Computed values

We ran r2SCAN+rVV10 on Hg3SeS2 in Imm2 and found that its volume is 27 Å³/atom. When Sc2ZrN3 in I4/mmm is calculated with r²SCAN, the volume is 12 Å³/atom. We ran HSE06 on LiRhHfO4 in Imma and found that its volume is 12 Å³/atom. When Mg2CdS3 in Fdd2 is calculated with r2SCAN+rVV10, the volume is 23 Å³/atom. When NaCu4Sb2 in R-3m is calculated with r2SCAN+rVV10, the volume is 18 Å³/atom. We ran r2SCAN+rVV10 on anti-Th3P4-type La4Bi3 and found that its volume is 34 Å³/atom. We ran r²SCAN on MgWIr2 in Fm-3m and found that its volume is 15 Å³/atom. We ran r2SCANh on scheelite-type SrMoO4 in I41/a and found that its volume is 15 Å³/atom. Experiment gives it a volume of 14.59 Å³/atom (diffraction).